With hybrid DFT (HSE06), we obtain for a (110) slab of AuSbTe [C2/c, no. 15] (thickness t = 4.2 Å) a surface energy σ of 0.09 J m-2.
With DFT-LDA, we obtain for InAl3Sb4 [R3m] (remark: doubtful: it includes the strain energy of another functional's geometry) a formation enthalpy of -0.13 eV/atom.
Calculations on a neutral He interstitial in PdIn [P6/mmm] (36-atom cell) with DFT (r2SCAN) yield a largest host-atom relaxation distance of 0.255 Å.
With DFT-LDA, we obtain for a neutral zirconium interstitial in disodium hexafluorozirconate [P-31m, no. 162] (supercell size: 27 atoms) a net spin magnetic moment per cell of 2 Bohr magnetons and a maximum spin magnetic moment on a single atom of 0.665 Bohr magnetons.
With PBEsol+DMFT, we obtain for MnFe<sub>2</sub>F<sub>8</sub> [I-42m, no. 121] (remark: not the ground state) a calculated E<sub>g</sub> of 6.00 eV.
With DFT (PBEsol), we obtain for a neutral cobalt vacancy in Mg<sub>2</sub>Rh<sub>5</sub>CoB<sub>2</sub> [P4/mbm, no. 127] (40-atom host supercell, chemical potentials taken from the elemental phases) an E<sub>f</sub> of 1.09 eV.
With DFT (r2SCAN), we obtain for a (010) slab of Sr<sub>2</sub>AuIn<sub>3</sub> [Cm, no. 8] (thickness t = 4.9 Å) an average nearest-neighbor distance of 2.945 Å, a slab thickness between the outermost nuclei of 2.825 Å and a min. internuclear distance of 2.765 Å.
With r2SCAN+D3(BJ)-ATM, we obtain for tellurium on the sulfur site in stannite-type copper zinc silicon sulfide (1-in-16 replacement) (remark: doubtful: it includes the strain energy of another functional's geometry) an energy of substitution of 1.57 eV.
With DFT (r2SCAN), we obtain for neutral interstitial oxygen in V<sub>5</sub>P<sub>3</sub>N [P6<sub>3</sub>/mcm, no. 193] (supercell size: 36 atoms) a largest host-atom relaxation distance of 0.665 Å.
With DFT (PBEsol), we obtain for Ag<sub>4</sub>MnCoAl<sub>2</sub>S<sub>8</sub> [C2, no. 5] a formation enthalpy of -0.46 eV/atom.
Calculations on V substituting for Ti in TiPd6In [P4/mmm] (1 in 4) with DFT (r2SCAN) yield an energy of substitution of 1.68 eV.
Calculations on a (001) slab of Nb<sub>4</sub>GeSe<sub>8</sub> [F-43m, no. 216] (thickness t = 10.4 Å) with DFT (PBEsol) yield a surface energy σ of 0.39 J m-2.
Calculations on Cs<sub>2</sub>MgBr<sub>2</sub>Cl<sub>2</sub> [I4/mmm, no. 139] with MACE-MPA-0+D3(BJ) (machine-learned potential) yield a Debye temperature from elastic constants of 158.1 K.
In the lab, CaCuSb (P63/mmc) shows a = 4.452, c = 8.133 Å (powder XRD). With DFT (r2SCAN), we obtain for CaCuSb [P6<sub>3</sub>/mmc, no. 194] a cell parameter a of 4.432 Å and a c-axis length of 8.239 Å.
Calculations on a (110) slab of MnFeCoPd [P4mm, no. 99] (thickness t = 3.8 Å) with DFT (r2SCAN) yield a density of states N(E) averaged over approximately E<sub>F</sub> ± 0.2 eV of 0.585 states/eV per atom, a degree of spin polarisation around E<sub>F</sub> of -41.46 % and a maximum spin magnetic moment on a single atom of 4.181 Bohr magnetons.
With DFT-LDA, we obtain for a sheet of PtPdTe3Se [P3m1] (2 layers) (remark: doubtful) a work function Φ of 5.34 eV.
Calculations on iridium on the cobalt site (3-fold site) in Rb<sub>5</sub>Co<sub>2</sub>O<sub>4</sub> [P-1, no. 2] (1-in-8 replacement) with DFT (r2SCAN) yield a cell parameter a of 6.966 Å, a lattice constant b of 9.288 Å, a c-axis length of 9.630 Å, a doped-site bond distance d<sub>avg</sub>, averaged over the 3 nearest neighbours of 1.951 Å and a relative change in volume per atom of 0.723 %.
Calculations on Cu substituting for Mn in Ag2MnI4 [P-42m] (1 in 4) with optPBE-vdW (remark: doubtful: it includes the strain energy of another functional's geometry) yield an energy of substitution of 1.21 eV.
Calculations on VTaO4 [P21/c] with PET-OMat-S (machine-learned potential) yield a bulk modulus K of 204 GPa.
Calculations on a neutral gold interstitial in Sc<sub>5</sub>Rh<sub>2</sub>Au [Fmmm, no. 69] (32-atom host supercell, chemical potentials taken from the elemental phases) with DFT (PBEsol) yield an E<sub>f</sub> of 0.46 eV.
With B3LYP, we obtain for manganese on the germanium site in kesterite Cu<sub>2</sub>ZnGeTe<sub>4</sub> (1-in-4 replacement) (remark: doubtful: the moment doesn't fit the electron count, so bands are partly filled on this k-mesh) a calculated largest energy gap near the Fermi level of 0.682 eV, a calculated highest occupied to lowest unoccupied eigenvalue gap of 0.000 eV, a net spin magnetic moment per cell of 3.75 Bohr magnetons and a maximum spin magnetic moment on a single atom of 4.432 Bohr magnetons.
Calculations on MnFe<sub>5</sub>Ni<sub>6</sub> [P4/mmm, no. 123] with PET-OMat-S (machine-learned potential) yield a G<sub>VRH</sub> of 81.93 GPa, a Hill Young's modulus E<sub>H</sub> of 210.5 GPa, a stiffness matrix element C11 of 301.2 GPa, a stiffness matrix element C12 of 23.15 GPa, a stiffness matrix element C13 of 142.2 GPa and a stiffness matrix element C33 of 279.8 GPa.
With r2SCAN+SOC, we obtain for a (100) slab of VSiSb [P4/nmm, no. 129] (thickness t = 3.5 Å) a surface energy σ of 1.28 J m-2.
Calculations on a neutral tantalum vacancy in Ti<sub>2</sub>TaGe<sub>2</sub> [P4/mbm, no. 127] (supercell size: 30 atoms) with DFT (r2SCAN) yield a density of states N(E) averaged over approximately E<sub>F</sub> ± 0.4 eV of 0.555 states/eV per atom.